First-principles data

GGA-PBE run on ZrSi2O6 (C222), (010) biaxial strain, ε = +1.5% finished: V/N = 17.6 Å3/atom
PET-OMat-S (machine-learned potential) run on LaFeO3 (Pnma), (010) biaxial strain, ε = +0.75% finished: V/N = 12.7 Å3/atom [experiment: unstrained LaFeO3 (Pnma): volume = 12.14 Å³/atom (275 K, diffraction)]
r2SCAN+D3(BJ) run on W3MoS4Te4 (Pm) finished: V/N = 22.3 Å3/atom
GGA-PBEsol run on ordered In0.5Al0.5Sb (P-4m2) finished: V/N = 31.8 Å3/atom
PET-MAD-S 1.6 (machine-learned potential) run on ordered Cd0.75Zn0.25S (P-43m), at p = 6 GPa finished: V/N = 21.9 Å3/atom
GGA-PBEsol run on Zn3S2Se (P3m1) finished: V/N = 20.2 Å3/atom
r2SCAN+rVV10 run on GaB2N3 (Cmcm) finished: V/N = 9.8 Å3/atom
GGA-PBEsol run on ordered TiGe0.25Si1.75 (C2) finished: V/N = 14.0 Å3/atom
MACE-MPA-0 (machine-learned potential) run on ordered CdS0.75Se0.25 (Pmm2), (001) biaxial strain, ε = +0.8% finished: V/N = 27.3 Å3/atom
PET-OMat-S (machine-learned potential) run on ordered Ta0.5Nb0.5As (Imm2), (001) biaxial strain, ε = +0.5% finished: V/N = 17.8 Å3/atom
r2SCAN meta-GGA run on NbNiAl2 (I-4m2) finished: V/N = 14.5 Å3/atom
GGA-PBEsol run on Sr3ZrHf2O9 (P4/mmm) finished: V/N = 13.9 Å3/atom
PET-OMat-S (machine-learned potential) run on GeSiCSn (Pmm2), at p = 10 GPa finished: V/N = 16.9 Å3/atom
r2SCAN meta-GGA run on B5Al3N8 (P3m1) finished: V/N = 7.6 Å3/atom
GGA-PBEsol run on trigonal Te (P3221), under uniaxial strain of -1.6% in the [1-100] direction finished: V/N = 31.8 Å3/atom [experiment: unstrained Te (P3121): volume = 33.94 Å³/atom (diffraction)]
GGA-PBE run on CuAu-ordered Ga0.5Al0.5As, (001) biaxial strain, ε = -1.5% finished: V/N = 23.3 Å3/atom
DFT-LDA run on TaVS5 (Pm) finished: V/N = 19.4 Å3/atom
r2SCAN meta-GGA run on HfTa2Ge6 (C222), (100) biaxial strain, ε = -1% finished: V/N = 16.2 Å3/atom
MACE-MPA-0 (machine-learned potential) run on InCrO3 (R3c), +1% biaxial strain in the (10-10) plane finished: V/N = 11.6 Å3/atom
GGA-PBE run on ordered Ta0.5Nb0.5N (P-6m2) finished: V/N = 10.9 Å3/atom
PET-MAD-S 1.6 (machine-learned potential) run on ordered Mg0.4Cd0.6Te (R3m), under uniaxial strain of +2% in the [0001] direction finished: V/N = 34.9 Å3/atom
GGA-PBEsol run on Mg2CdZnO4 (Pm), (001) biaxial strain, ε = +2% finished: V/N = 13.1 Å3/atom
MACE-MPA-0+D3(BJ) (machine-learned potential) run on Hf3Zr2S3Se7 (P3m1) finished: V/N = 23.5 Å3/atom
GGA-PBEsol run on Ge2N2O (Cmc21), (100) biaxial strain, ε = -1.2% finished: V/N = 13.7 Å3/atom [experiment: unstrained Ge2N2O (Cmc21): volume = 13.68 Å³/atom (diffraction)]
PET-OMAD-S (machine-learned potential) run on tetragonal HfO2, under uniaxial strain of +2% in the [001] direction finished: V/N = 11.0 Å3/atom [experiment: unstrained HfO2 (P21/c): volume = 11.53 Å³/atom (diffraction)]
GGA-PBEsol run on MgZn4S3Se2 (R3m) finished: V/N = 21.1 Å3/atom
PET-OMAD-S (machine-learned potential) run on Si3GeSn2 (Imm2) finished: V/N = 24.9 Å3/atom
GGA-PBE run on TaWN2 (P3m1) finished: V/N = 12.6 Å3/atom
GGA-PBE run on K4PbCTe (R3m) finished: V/N = 44.3 Å3/atom
rigid-ion Morse (force field) run on BaSr2Ti3O9 (P-3m1), (0001) biaxial strain, ε = +0.75% finished: V/N = 12.5 Å3/atom
GGA-PBEsol run on Ba2ZrPbO6 (Fm-3m) finished: V/N = 15.3 Å3/atom
GFN1-xTB (tight binding) run on Sn4Si3C (P3m1) finished: V/N = 23.4 Å3/atom